zinc-blende InSb (F-43m): calculated and measured properties

Longitudinal speed of sound: calculated: DFT-PBEsol 3.515 km/s; AM05 3.5 km/s; PET-OMAD-S (machine-learned potential) 3.751 km/s; vdW-DF-cx 3.47 km/s; DFT (LDA) 3.612 km/s; PBE+D3(BJ) 3.494 km/s; r2SCAN+D3(BJ) 3.655 km/s; optB86b-vdW 3.421 km/s; DFT-r2SCAN 3.61 km/s; DFT-PBE 3.417 km/s; LAK 3.58 km/s; MACE-MPA-0+D3(BJ) (machine-learned potential) 3.454 km/s; MS2 3.445 km/s; rev-vdW-DF2 3.353 km/s | expt.: 3.66 km/s (298 K); 3.4 km/s; 3.59 km/s (293 K)
Lattice thermal conductivity at 300 K: calculated: DFT-PBEsol 13.91 W/(m K); PET-OMAD-S+D3(BJ) (machine-learned potential) 13.71 W/(m K); Boltzmann equation in the hybrid HSE06 17.11 W/(m K); Boltzmann equation in r2SCAN+rVV10 15.7 W/(m K); PET-OMAD-S (machine-learned potential) 13.87 W/(m K); r2SCAN+rVV10 16 W/(m K); PET-MAD-S 1.6 (machine-learned potential) 16.35 W/(m K); PET-OMat-S (machine-learned potential) 10.77 W/(m K); PET-MAD-S 1.6+D3(BJ) (machine-learned potential) 16.89 W/(m K); DFT-r2SCAN 16.05 W/(m K) | expt.: 20 W/(m K) (thermal conductivity, 300 K)
Electron mass: calculated: r2SCAN+rVV10 0.015 m_e | expt.: 0.0136 m_e (zincblende); 0.014 m_e; 0.0145 m_e (zinc blende, single crystal, 300 K)
Band gap: calculated: WC 0.00 eV; GW (G₀W₀@HSE06) 0.36 eV; PBE0 0.85 eV; GLLB-SC, on the r2SCAN+rVV10 structure 0.00 eV; DFT-HSE06 0.29 eV; DFT-PBE 0.00 eV; HSE12s 0.31 eV; vdW-DF-cx 0.00 eV; DFT (LDA) 0.00 eV; MS2 0.00 eV; mBJ, on the r2SCAN+rVV10 structure 0.33 eV; DFT-r2SCAN 0.00 eV; r2SCAN+rVV10 0.11 eV; DFT-PBEsol 0.00 eV | expt.: 0.18 eV (sphalerite, at Γ)
Poisson's ratio: calculated: DFT-r2SCAN 0.279; LAK 0.253; DFT-PBEsol 0.293; SevenNet-l3i5 (machine-learned potential) 0.357; HSEsol 0.279; DFT (LDA) 0.293; MACE-MPA-0+D3(BJ) (machine-learned potential) 0.333; DFT-PBE 0.277; PBE0 0.272; DFT-HSE06 0.271; PBE+D3 0.293; RPBE 0.257; r2SCAN0 0.277; BLYP 0.244 | expt.: 0.27 (sphalerite); 0.298 (isotropic average of measured elastic constants)
TO phonon: calculated: HSEsol 183 cm⁻¹; rVV10 164 cm⁻¹; DFT-HSE06 177 cm⁻¹; r2SCAN+D3 178 cm⁻¹; DFT (LDA) 178 cm⁻¹; DFT-PBE 165 cm⁻¹; LAK 167 cm⁻¹; optB86b-vdW 170 cm⁻¹; vdW-DF2 147 cm⁻¹; PBE0 179 cm⁻¹; DFT-r2SCAN 174 cm⁻¹; DFT-PBEsol 173 cm⁻¹; PBE+D3 174 cm⁻¹; rev-vdW-DF2 168 cm⁻¹ | expt.: 179.2 cm⁻¹